| Formula | Space group | Case | Method | Result | experiment |
|---|---|---|---|---|---|
| Ga5P3As2 | #5 | - | r²SCAN | lattice constant a 12.37 Å; lattice constant b 5.536 Å; lattice constant c 8.749 Å; density 4.633 g/cm³; mean distance to the nearest neighbour 2.379 Å; β of the conventional cell 135.0 ° | - |
| Si2Se | #63 | under 2 GPa | r2SCAN+rVV10 | lattice constant a 3.872 Å; lattice constant b 18.83 Å; lattice constant c 3.588 Å; density 3.432 g/cm³; mean distance to the nearest neighbour 2.305 Å | - |
| Zr3N | #167 | - | r²SCAN | lattice constant a 5.671 Å; lattice constant c 15.73 Å; density 6.544 g/cm³; mean distance to the nearest neighbour 2.266 Å | - |
| AgAuCl4 | C2/c | +1% biaxial strain in the (001) plane | r2SCAN+D3(BJ) | lattice constant a 12.55 Å; lattice constant b 4.108 Å; lattice constant c 12.98 Å; density 5.056 g/cm³; mean distance to the nearest neighbour 2.372 Å; shortest distance from Au to its first shell of neighbours 2.306 Å | AgAuCl4 (C2/c): b = 4.101 Å (on the paper's own axes) |
| titanium monoarsenide | #194 | under 5 GPa | r²SCAN | lattice constant a 3.593 Å; lattice constant c 11.92 Å; density 6.123 g/cm³; mean distance to the nearest neighbour 2.529 Å; shortest distance from Ti to its first shell of neighbours 2.503 Å; longest distance from Ti to its first shell of neighbours 2.607 Å | TiAs (B_i, P63/mmc) at ambient pressure: a = 3.64, c = 12.05 Å |
| SrCa5O6 | #12 | - | HSE06 | lattice constant a 5.956 Å; lattice constant b 10.32 Å; lattice constant c 5.951 Å; density 3.700 g/cm³; mean distance to the nearest neighbour 2.380 Å; β of the conventional cell 109.5 ° | - |
| SrLaO4 | #8 | +1.5% biaxial strain parallel to (100) | r²SCAN | lattice constant a 6.890 Å; lattice constant b 4.155 Å; lattice constant c 6.913 Å; density 4.915 g/cm³; mean distance to the nearest neighbour 2.020 Å; longest distance from O to its first shell of neighbours 2.618 Å | - |
| magnesite (MgCO3) | R-3c | -0.75% biaxial strain in the (0001) plane | GGA-PBEsol | lattice constant a 4.614 Å; lattice constant c 14.98 Å; density 3.043 g/cm³; mean distance to the nearest neighbour 1.451 Å; shortest distance from O to its first shell of neighbours 1.291 Å; longest distance from O to its first shell of neighbours 1.291 Å | unstrained MgCO3 (R-3c): a = 4.633, c = 15.018 Å (powder XRD), density 2958 kg/m³ (293 K) |
| Ga2Se2Te | R-3m | +1% biaxial strain in the (0001) plane | r2SCAN+rVV10 | lattice constant a 3.813 Å; lattice constant c 28.43 Å; density 5.914 g/cm³; mean distance to the nearest neighbour 2.601 Å; shortest distance from Te to its first shell of neighbours 2.974 Å; longest distance from Te to its first shell of neighbours 2.974 Å | - |
| In2P2S2Te5Se | #1 | +0.5% [010] uniaxial strain | r²SCAN | lattice constant a 6.654 Å; lattice constant b 6.828 Å; density 4.524 g/cm³; mean distance to the nearest neighbour 2.329 Å; shortest distance from S to its first shell of neighbours 2.049 Å; longest distance from S to its first shell of neighbours 2.051 Å | - |
| orthorhombic perovskite bismuth indate | #33 | -1.2% biaxial strain parallel to (001) | r²SCAN | lattice constant a 5.893 Å; lattice constant b 5.557 Å; lattice constant c 8.592 Å; density 8.776 g/cm³; mean distance to the nearest neighbour 2.145 Å; shortest distance from In to its first shell of neighbours 2.128 Å | BiInO3 (Pna21): a = 5.955, b = 5.602, c = 8.386 Å (diffraction, on the paper's own axes) |
| CH2N4 | #1 | under 4 GPa | rVV10 | lattice constant a 3.292 Å; lattice constant b 4.417 Å; lattice constant c 4.859 Å; density 1.897 g/cm³; mean distance to the nearest neighbour 1.174 Å; shortest distance from N to its first shell of neighbours 1.068 Å | CH2N4 (P1): a = 3.725, b = 4.773, c = 4.936 Å (293 K, X-ray diffraction, on the paper's own axes) |
| InAlPAs | #115 | - | r²SCAN | lattice constant a 4.086 Å; lattice constant c 11.59 Å; density 4.251 g/cm³; mean distance to the nearest neighbour 2.464 Å | - |
| La2PtSi3 | #44 | - | r²SCAN | lattice constant a 4.221 Å; lattice constant b 4.314 Å; lattice constant c 14.40 Å; density 7.055 g/cm³; mean distance to the nearest neighbour 2.660 Å | - |
| Zr2SiGeO8 | I-4m2 | +2% biaxial strain in the (110) plane | r²SCAN | lattice constant a 6.662 Å; lattice constant c 6.251 Å; density 4.927 g/cm³; mean distance to the nearest neighbour 1.766 Å; shortest distance from Zr to its first shell of neighbours 2.104 Å; longest distance from Zr to its first shell of neighbours 2.365 Å | - |
| Mg4SeTe3 | #160 | -1.6% biaxial strain parallel to (0001) | r²SCAN | lattice constant a 4.406 Å; lattice constant c 44.51 Å; density 3.721 g/cm³; mean distance to the nearest neighbour 2.694 Å; shortest distance from Te to its first shell of neighbours 2.752 Å; longest distance from Te to its first shell of neighbours 2.791 Å | - |
| ScBr2Cl | #1 | - | r2SCAN+D3(BJ) | lattice constant a 6.521 Å; lattice constant b 6.582 Å; lattice constant c 7.261 Å; density 3.448 g/cm³; mean distance to the nearest neighbour 2.568 Å | - |
| SrGeV2O8 | #147 | - | r²SCAN | lattice constant a 5.250 Å; lattice constant c 6.801 Å; density 3.991 g/cm³; mean distance to the nearest neighbour 1.792 Å | - |
| InGa2AsSb2 | #119 | - | r²SCAN | lattice constant a 4.322 Å; lattice constant c 18.47 Å; density 5.515 g/cm³; mean distance to the nearest neighbour 2.616 Å | - |
| In3Al2N3P2 | #8 | - | r²SCAN | lattice constant a 18.58 Å; lattice constant b 3.609 Å; lattice constant c 5.136 Å; density 4.994 g/cm³; mean distance to the nearest neighbour 2.091 Å; β of the conventional cell 104.0 ° | - |
| Se5S3 | #1 | under 4 GPa | HSE06+D3 | lattice constant a 5.132 Å; lattice constant b 6.571 Å; lattice constant c 6.585 Å; density 4.355 g/cm³; mean distance to the nearest neighbour 2.154 Å; shortest distance from S to its first shell of neighbours 2.119 Å | - |
| LaNi4Si | #65 | - | r²SCAN | lattice constant a 5.213 Å; lattice constant b 8.229 Å; lattice constant c 3.953 Å; density 7.868 g/cm³; mean distance to the nearest neighbour 2.463 Å; mean distance from Si to its 8 nearest neighbours 2.400 Å | - |
| Na2SnTeO6 | #146 | -2% [0001] uniaxial strain | r²SCAN | lattice constant a 5.352 Å; lattice constant c 15.48 Å; density 5.036 g/cm³; mean distance to the nearest neighbour 2.022 Å; shortest distance from Te to its first shell of neighbours 1.927 Å; longest distance from Te to its first shell of neighbours 1.957 Å | - |
| iridium monoboride | #129 | - | r²SCAN | lattice constant a 2.860 Å; lattice constant c 5.223 Å; density 15.78 g/cm³; mean distance to the nearest neighbour 2.074 Å | - |
| ZrRuFeSn | #216 | - | r²SCAN | lattice constant a 6.333 Å; density 9.592 g/cm³; mean distance to the nearest neighbour 2.742 Å; shortest distance from Ru to its first shell of neighbours 2.742 Å; longest distance from Ru to its first shell of neighbours 2.742 Å | - |
| ilmenite CdSnO3 | R-3 | - | r²SCAN | lattice constant a 5.490 Å; lattice constant c 15.06 Å; density 7.071 g/cm³; mean distance to the nearest neighbour 2.092 Å; mean distance from Cd to its 6 nearest neighbours 2.353 Å | a = 5.454, c = 14.968 Å (ilmenite); CdSnO3 (perovskite type, Pnma): density 7.615 g/cm³ (X-ray cell volume) |
| InGa2P3 | #119 | -3% biaxial strain parallel to (001) | r²SCAN | lattice constant a 3.833 Å; lattice constant c 17.34 Å; density 4.527 g/cm³; mean distance to the nearest neighbour 2.374 Å; shortest distance from Ga to its first shell of neighbours 2.346 Å; longest distance from Ga to its first shell of neighbours 2.355 Å | - |
| CdZn4S2Te3 | R3m | +1.6% biaxial strain in the (10-10) plane | HSE06 | lattice constant a 4.193 Å; lattice constant c 52.32 Å; density 5.063 g/cm³; mean distance to the nearest neighbour 2.502 Å; shortest distance from S to its first shell of neighbours 2.357 Å; longest distance from S to its first shell of neighbours 2.587 Å | - |
| FeNbF6 | #225 | - | r²SCAN | lattice constant a 7.995 Å; density 3.415 g/cm³; mean distance to the nearest neighbour 1.990 Å | - |
| Al5P4Sb | #82 | -1.5% biaxial strain parallel to (001) | r²SCAN | lattice constant a 8.725 Å; lattice constant c 5.690 Å; density 2.918 g/cm³; mean distance to the nearest neighbour 2.386 Å; shortest distance from Sb to its first shell of neighbours 2.608 Å; longest distance from Sb to its first shell of neighbours 2.608 Å | - |
| KNa2VO4 | #121 | under 5 GPa | HSE06 | lattice constant a 5.643 Å; lattice constant c 6.936 Å; density 3.008 g/cm³; mean distance to the nearest neighbour 1.961 Å; shortest distance from Na to its first shell of neighbours 2.222 Å; longest distance from Na to its first shell of neighbours 2.222 Å | - |
| SiSTe | #166 | -0.75% biaxial strain parallel to (0001) | r2SCAN+D3(BJ) | lattice constant a 3.487 Å; lattice constant c 38.05 Å; density 4.669 g/cm³; mean distance to the nearest neighbour 2.463 Å; shortest distance from Si to its first shell of neighbours 2.367 Å; longest distance from Si to its first shell of neighbours 2.367 Å | - |